Simulation summary

SiS2 (P21/c); vdW-DF3-opt1; computed widest gap near the Fermi level: 2.805 eV; computed gap between filled and empty levels: 2.805 eV
Hg2Zn2OF6 (Fd-3m); TASK; computed widest gap near the Fermi level: 1.853 eV; computed gap between filled and empty levels: 1.853 eV
chalcopyrite CuGaSe$_2$, substitutional titanium on the gallium site (TiGa), 1 in 8; DD-PBE0; computed widest gap near the Fermi level: 0.862 eV; computed gap between filled and empty levels: 0.862 eV; net spin moment of the cell: 0.999 μB; largest spin moment on one atom: 0.844 μB; vs measured: undoped CuGaSe2 (I-42d): band gap = 1.69 eV (295 K, E0(A) transition)
GaAl2P2Sb (I-4m2); DSH+SOC; computed widest gap near the Fermi level: 1.530 eV; computed gap between filled and empty levels: 1.530 eV
GeSi11 (R3), neutral Si-on-Ge antisite, 48-atom cell; evGW0@r²SCAN; computed widest gap near the Fermi level: 0.954 eV; computed gap between filled and empty levels: 0.954 eV
CaV$_2$O$_5$ (P2$_1$/m, no. 11), substitutional selenium on the oxygen site (Se$_{\mathrm{O}}$) (next to 3 V), 1 in 20; DD-RSH-CAM; computed widest gap near the Fermi level: 4.546 eV; computed gap between filled and empty levels: 4.546 eV; net spin moment of the cell: 0.000 μB; largest spin moment on one atom: 0.822 μB
Rb$_2$LaNb$_2$O$_7$Cl (P4/mmm, no. 123); PBEsol+SOC; computed widest gap near the Fermi level: 1.571 eV; computed gap between filled and empty levels: 1.571 eV
ordered MgS$_{0.25}$Te$_{0.75}$ (Pmm2, no. 25); DD-RSH-CAM; computed widest gap near the Fermi level: 3.144 eV; computed gap between filled and empty levels: 3.144 eV
InSnVBr6 (P312), Tl substituting for In, 1 in 6; r²SCAN50; computed widest gap near the Fermi level: 2.627 eV; net spin moment of the cell: 12 μB; largest spin moment on one atom: 2.652 μB
half-Heusler ZrPdGe, substitutional scandium on the zirconium site (ScZr), 1 in 8; DFT-PBEsol; computed widest gap near the Fermi level: 0.662 eV; computed gap between filled and empty levels: 0.000 eV
In3GaS4 (Pm), Te substituting for S (site 4 of 4), 1 in 16; DD-RSH-CAM; computed widest gap near the Fermi level: 2.715 eV; computed gap between filled and empty levels: 2.715 eV
enargite-type Cu$_3$PSe$_4$, substitutional gallium on the copper site (GaCu) (site 1 of 2), 1 in 12; DFT-HSE06; computed widest gap near the Fermi level: 0.202 eV; computed gap between filled and empty levels: 0.202 eV; vs measured: undoped Cu3PSe4 (Pmn21): band gap = 1.35 eV (optical band gap)
Rb$_4$I$_4$Cl$_{23}$F (Cm, no. 8); PBE0 (remark: doubtful: the cell may not be fully relaxed); computed widest gap near the Fermi level: 3.165 eV; computed gap between filled and empty levels: 3.165 eV
WO$_3$ (P4/nmm, no. 129), substitutional tellurium on the tungsten site (TeW), 1 in 8; r²SCAN-L; computed widest gap near the Fermi level: 1.148 eV; computed gap between filled and empty levels: 1.148 eV; vs measured: undoped WO3 (P21/c): band gap = 2.8 eV (approximate)
H$_3$GaNF$_3$ (C2, no. 5), substitutional phosphorus on the nitrogen site (PN), 1 in 6; DFT-HSE06; computed widest gap near the Fermi level: 6.199 eV; computed gap between filled and empty levels: 6.199 eV
Ag$_2$ZnSiO$_4$ (Pc, no. 7); DFT (LDA); computed widest gap near the Fermi level: 0.540 eV; computed gap between filled and empty levels: 0.540 eV